{"compound": "cubic CO2 (carbon dioxide)", "space_group": "Pa-3, No. 205", "method": "DFT (LDA)", "arithmetic mean of the Voigt and Reuss shear moduli [GPa]": 7.28, "aggregate Young's modulus Y (VRH) [GPa]": 19.39, "relative energy vs. the Cmce polymorph [meV atom⁻¹]": -9.94, "Hill-averaged Poisson ratio": 0.332, "expt.": "Young's modulus 13.12 GPa (solid, 80 K), Poisson's ratio 0.26 (80 K)"}
{"compound": "Ti4Fe", "space_group": "I4/m", "method": "EAM (force field)", "arithmetic mean of the Voigt and Reuss shear moduli [GPa]": 27.19, "aggregate Young's modulus Y (VRH) [GPa]": 75.75, "elastic modulus C11 [GPa]": 172.7, "elastic modulus C12 [GPa]": 63.30, "elastic modulus C13 [GPa]": 115.0, "elastic modulus C33 [GPa]": 132.7}
{"compound": "AlGaV2O8", "space_group": "Cm", "method": "MACE-MPA-0 (machine-learned potential)", "arithmetic mean of the Voigt and Reuss shear moduli [GPa]": 57.12, "aggregate Young's modulus Y (VRH) [GPa]": 150.0, "Hill-averaged Poisson ratio": 0.313, "longitudinal wave velocity of the polycrystalline aggregate [km/s]": 7.315, "transverse elastic wave velocity in the polycrystal [km/s]": 3.817, "elastic Debye temperature θD [K]": 562.8}
{"compound": "Cd3HgSe4", "space_group": "R3m", "method": "DFT (LDA)", "arithmetic mean of the Voigt and Reuss shear moduli [GPa]": 13.43, "aggregate Young's modulus Y (VRH) [GPa]": 37.68, "elastic modulus C11 [GPa]": 91.08, "elastic modulus C12 [GPa]": 57.23, "elastic modulus C13 [GPa]": 49.71, "elastic modulus C33 [GPa]": 88.59}
{"compound": "tetragonal Fe3Co3Pt2Ni2", "space_group": "P4mm, No. 99", "method": "MACE-MPA-0 (machine-learned potential)", "arithmetic mean of the Voigt and Reuss shear moduli [GPa]": 74.48, "aggregate Young's modulus Y (VRH) [GPa]": 199.3, "elastic modulus C11 [GPa]": 264.1, "elastic modulus C12 [GPa]": 155.0, "elastic modulus C13 [GPa]": 191.2, "elastic modulus C33 [GPa]": 240.6}
{"compound": "ScPdSn2", "space_group": "P4/nmm", "method": "PET-OMat-S (machine-learned potential)", "arithmetic mean of the Voigt and Reuss shear moduli [GPa]": 28.66, "aggregate Young's modulus Y (VRH) [GPa]": 75.77, "elastic modulus C11 [GPa]": 101.0, "elastic modulus C12 [GPa]": 60.01, "elastic modulus C13 [GPa]": 49.63, "elastic modulus C33 [GPa]": 117.3}
{"compound": "rhombohedral Sc2InGaO6", "space_group": "R3, No. 146", "system": "R3 order with 67% unlike pairs", "method": "MACE-MPA-0 (machine-learned potential)", "arithmetic mean of the Voigt and Reuss shear moduli [GPa]": 62.72, "aggregate Young's modulus Y (VRH) [GPa]": 162.0, "highest Γ-point phonon frequency of the simulation cell [cm-1]": 658.5, "energy relative to the R-3 ordering with 67% unlike pairs [meV atom⁻¹]": -8.111, "Hill-averaged Poisson ratio": 0.292, "longitudinal wave velocity of the polycrystalline aggregate [km/s]": 6.610}
{"compound": "orthorhombic In4P2NSb", "space_group": "Pmm2, No. 25", "method": "PET-OMat-S (machine-learned potential)", "arithmetic mean of the Voigt and Reuss shear moduli [GPa]": 27.43, "aggregate Young's modulus Y (VRH) [GPa]": 70.84, "Hill-averaged Poisson ratio": 0.291, "empirical-model Hv [GPa]": 4.143, "longitudinal wave velocity of the polycrystalline aggregate [km/s]": 4.158, "transverse elastic wave velocity in the polycrystal [km/s]": 2.258}
{"compound": "cubic LiNbRuSi", "space_group": "F-43m, No. 216", "method": "PET-OMat-S+D3(BJ) (machine-learned potential)", "arithmetic mean of the Voigt and Reuss shear moduli [GPa]": 103.5, "aggregate Young's modulus Y (VRH) [GPa]": 263.1, "elastic modulus C11 [GPa]": 282.5, "elastic modulus C12 [GPa]": 145.9, "elastic modulus C44 [GPa]": 136.8, "Hill-averaged Poisson ratio": 0.271}
{"compound": "tetragonal HfRh4Ag2Si", "space_group": "P4/mmm, No. 123", "method": "MACE-MPA-0 (machine-learned potential)", "arithmetic mean of the Voigt and Reuss shear moduli [GPa]": 47.56, "aggregate Young's modulus Y (VRH) [GPa]": 131.6, "elastic modulus C11 [GPa]": 245.5, "elastic modulus C12 [GPa]": 135.0, "elastic modulus C13 [GPa]": 176.8, "elastic modulus C33 [GPa]": 224.3}
{"compound": "tetragonal YZrCo2", "space_group": "P4/mmm, No. 123", "method": "MACE-MPA-0 (machine-learned potential)", "arithmetic mean of the Voigt and Reuss shear moduli [GPa]": 41.88, "aggregate Young's modulus Y (VRH) [GPa]": 111.4, "elastic modulus C11 [GPa]": 188.2, "elastic modulus C12 [GPa]": 69.30, "elastic modulus C13 [GPa]": 69.72, "elastic modulus C33 [GPa]": 189.6}
{"compound": "tetragonal Ca3NdPd4", "space_group": "P4/mmm, No. 123", "method": "MACE-MPA-0 (machine-learned potential)", "arithmetic mean of the Voigt and Reuss shear moduli [GPa]": 22.93, "aggregate Young's modulus Y (VRH) [GPa]": 60.73, "elastic modulus C11 [GPa]": 86.30, "elastic modulus C12 [GPa]": 44.37, "elastic modulus C13 [GPa]": 42.32, "elastic modulus C33 [GPa]": 87.52}
{"compound": "orthorhombic CoPd2", "space_group": "Cmcm, No. 63", "method": "EAM (force field)", "arithmetic mean of the Voigt and Reuss shear moduli [GPa]": 61.19, "aggregate Young's modulus Y (VRH) [GPa]": 166.7, "Hill-averaged Poisson ratio": 0.362, "longitudinal wave velocity of the polycrystalline aggregate [km/s]": 5.083, "transverse elastic wave velocity in the polycrystal [km/s]": 2.361, "elastic Debye temperature θD [K]": 330.8}
{"compound": "InSbO4", "space_group": "Cmmm", "system": "on the lattice of BiSbO4", "method": "DFT-r2SCAN", "arithmetic mean of the Voigt and Reuss shear moduli [GPa]": 60.34, "aggregate Young's modulus Y (VRH) [GPa]": 141.9, "Hill-averaged Poisson ratio": 0.175, "longitudinal wave velocity of the polycrystalline aggregate [km/s]": 5.128, "transverse elastic wave velocity in the polycrystal [km/s]": 3.217, "elastic Debye temperature θD [K]": 434.9}
{"compound": "cubic Ba2BiPO6", "space_group": "Fm-3m, No. 225", "method": "MACE-MPA-0 (machine-learned potential)", "arithmetic mean of the Voigt and Reuss shear moduli [GPa]": 57.22, "aggregate Young's modulus Y (VRH) [GPa]": 149.7, "Hill-averaged Poisson ratio": 0.308, "longitudinal wave velocity of the polycrystalline aggregate [km/s]": 5.351, "transverse elastic wave velocity in the polycrystal [km/s]": 2.817, "elastic Debye temperature θD [K]": 388.5}
{"compound": "rhombohedral Co3Pt2Ni3", "space_group": "R3m, No. 160", "method": "PET-OMat-S (machine-learned potential)", "arithmetic mean of the Voigt and Reuss shear moduli [GPa]": 98.37, "aggregate Young's modulus Y (VRH) [GPa]": 255.4, "elastic modulus C11 [GPa]": 383.6, "elastic modulus C12 [GPa]": 150.5, "elastic modulus C13 [GPa]": 117.5, "elastic modulus C33 [GPa]": 361.6}
{"compound": "hexagonal In2CN2O2", "space_group": "P63/mmc, No. 194", "method": "GAM", "arithmetic mean of the Voigt and Reuss shear moduli [GPa]": 11.10, "aggregate Young's modulus Y (VRH) [GPa]": 32.28, "elastic modulus C11 [GPa]": 134.3, "elastic modulus C12 [GPa]": 126.5, "elastic modulus C13 [GPa]": 92.04}
{"compound": "orthorhombic BeCu2ZrS4", "space_group": "Ama2, No. 40", "method": "PET-MAD-S 1.6 (machine-learned potential)", "arithmetic mean of the Voigt and Reuss shear moduli [GPa]": 33.75, "aggregate Young's modulus Y (VRH) [GPa]": 89.94, "highest Γ-point phonon frequency of the simulation cell [cm-1]": 555.8, "relative energy vs. I-42m ordering [meV atom⁻¹]": -27.96, "Hill-averaged Poisson ratio": 0.332, "longitudinal wave velocity of the polycrystalline aggregate [km/s]": 5.700}
{"compound": "tetragonal Y2Mn3FeSi4", "space_group": "P-4m2, No. 115", "method": "PET-OMat-S (machine-learned potential)", "arithmetic mean of the Voigt and Reuss shear moduli [GPa]": 70.87, "aggregate Young's modulus Y (VRH) [GPa]": 179.3, "elastic modulus C11 [GPa]": 194.7, "elastic modulus C12 [GPa]": 94.39, "elastic modulus C13 [GPa]": 91.57, "elastic modulus C33 [GPa]": 199.2}
{"compound": "ScAl6BSb8", "space_group": "P3m1", "method": "SevenNet-l3i5 (machine-learned potential)", "arithmetic mean of the Voigt and Reuss shear moduli [GPa]": 14.59, "aggregate Young's modulus Y (VRH) [GPa]": 39.92, "elastic modulus C11 [GPa]": 68.34, "elastic modulus C12 [GPa]": 37.38, "elastic modulus C13 [GPa]": 38.00, "elastic modulus C33 [GPa]": 94.68}
{"compound": "trigonal In4Al2PAs5", "space_group": "P3m1, No. 156", "method": "PET-OMat-S+D3(BJ) (machine-learned potential)", "arithmetic mean of the Voigt and Reuss shear moduli [GPa]": 28.83, "aggregate Young's modulus Y (VRH) [GPa]": 74.72, "elastic modulus C11 [GPa]": 100.9, "elastic modulus C12 [GPa]": 45.71, "elastic modulus C13 [GPa]": 33.34, "elastic modulus C33 [GPa]": 122.6}
{"compound": "trigonal Ti3Ta2AlC2", "space_group": "P3m1, No. 156", "method": "PET-OMat-S (machine-learned potential)", "arithmetic mean of the Voigt and Reuss shear moduli [GPa]": 73.00, "aggregate Young's modulus Y (VRH) [GPa]": 188.1, "elastic modulus C11 [GPa]": 274.6, "elastic modulus C12 [GPa]": 111.5, "elastic modulus C13 [GPa]": 73.33, "elastic modulus C33 [GPa]": 268.4}
{"compound": "CsMgIrCl6", "space_group": "P312", "method": "PET-MAD-S 1.6 (machine-learned potential)", "arithmetic mean of the Voigt and Reuss shear moduli [GPa]": 9.39, "aggregate Young's modulus Y (VRH) [GPa]": 24.36, "elastic modulus C11 [GPa]": 39.37, "elastic modulus C12 [GPa]": 14.88, "elastic modulus C13 [GPa]": 12.23, "elastic modulus C33 [GPa]": 26.91}
{"compound": "ScTi2Fe3", "space_group": "P4/mmm", "method": "SevenNet-l3i5 (machine-learned potential)", "arithmetic mean of the Voigt and Reuss shear moduli [GPa]": 52.78, "aggregate Young's modulus Y (VRH) [GPa]": 141.8, "elastic modulus C11 [GPa]": 278.6, "elastic modulus C12 [GPa]": 84.13, "elastic modulus C13 [GPa]": 91.66, "elastic modulus C33 [GPa]": 260.9}
{"compound": "monoclinic PdPtIn3", "space_group": "P2/m, No. 10", "method": "PET-OMat-S (machine-learned potential)", "arithmetic mean of the Voigt and Reuss shear moduli [GPa]": 33.38, "aggregate Young's modulus Y (VRH) [GPa]": 89.07, "Hill-averaged Poisson ratio": 0.334, "longitudinal wave velocity of the polycrystalline aggregate [km/s]": 3.608, "transverse elastic wave velocity in the polycrystal [km/s]": 1.800, "elastic Debye temperature θD [K]": 218.6}
{"compound": "rhombohedral PbSnMg2Se4", "space_group": "R3m, No. 160", "method": "PET-OMat-S (machine-learned potential)", "arithmetic mean of the Voigt and Reuss shear moduli [GPa]": 28.13, "aggregate Young's modulus Y (VRH) [GPa]": 71.47, "elastic modulus C11 [GPa]": 82.09, "elastic modulus C12 [GPa]": 31.01, "elastic modulus C13 [GPa]": 38.26, "elastic modulus C33 [GPa]": 89.67}
{"compound": "SrSnP2O8", "space_group": "C2/m", "method": "SevenNet-l3i5 (machine-learned potential)", "arithmetic mean of the Voigt and Reuss shear moduli [GPa]": 40.61, "aggregate Young's modulus Y (VRH) [GPa]": 100.9, "Hill-averaged Poisson ratio": 0.243, "longitudinal wave velocity of the polycrystalline aggregate [km/s]": 5.514, "transverse elastic wave velocity in the polycrystal [km/s]": 3.214, "elastic Debye temperature θD [K]": 440.9}
{"compound": "orthorhombic Cs2PtBi2", "space_group": "Cmcm, No. 63", "method": "MACE-MPA-0 (machine-learned potential)", "arithmetic mean of the Voigt and Reuss shear moduli [GPa]": 7.62, "aggregate Young's modulus Y (VRH) [GPa]": 19.94, "Hill-averaged Poisson ratio": 0.308, "longitudinal wave velocity of the polycrystalline aggregate [km/s]": 2.010, "transverse elastic wave velocity in the polycrystal [km/s]": 1.058, "elastic Debye temperature θD [K]": 100.7}
{"compound": "CoMn7B4", "space_group": "Amm2", "method": "PET-OMat-S (machine-learned potential)", "arithmetic mean of the Voigt and Reuss shear moduli [GPa]": 126.2, "aggregate Young's modulus Y (VRH) [GPa]": 317.5, "Hill-averaged Poisson ratio": 0.258, "longitudinal wave velocity of the polycrystalline aggregate [km/s]": 7.121, "transverse elastic wave velocity in the polycrystal [km/s]": 4.065, "elastic Debye temperature θD [K]": 650.9}
{"compound": "monoclinic TaW6", "space_group": "C2/m, No. 12", "method": "MACE-MPA-0 (machine-learned potential)", "arithmetic mean of the Voigt and Reuss shear moduli [GPa]": 139.4, "aggregate Young's modulus Y (VRH) [GPa]": 369.8, "Hill-averaged Poisson ratio": 0.326, "longitudinal wave velocity of the polycrystalline aggregate [km/s]": 5.380, "transverse elastic wave velocity in the polycrystal [km/s]": 2.734, "elastic Debye temperature θD [K]": 359.6}
{"compound": "tetragonal Pt2CoAl3", "space_group": "P4/mmm, No. 123", "method": "MACE-MPA-0 (machine-learned potential)", "arithmetic mean of the Voigt and Reuss shear moduli [GPa]": 63.14, "aggregate Young's modulus Y (VRH) [GPa]": 171.8, "elastic modulus C11 [GPa]": 284.2, "elastic modulus C12 [GPa]": 149.0, "elastic modulus C13 [GPa]": 184.1, "elastic modulus C33 [GPa]": 243.4}
{"compound": "MoTiGaC", "space_group": "P-3m1", "method": "PET-OMat-S (machine-learned potential)", "arithmetic mean of the Voigt and Reuss shear moduli [GPa]": 106.3, "aggregate Young's modulus Y (VRH) [GPa]": 260.6, "elastic modulus C11 [GPa]": 283.4, "elastic modulus C12 [GPa]": 92.44, "elastic modulus C13 [GPa]": 94.93, "elastic modulus C33 [GPa]": 293.2}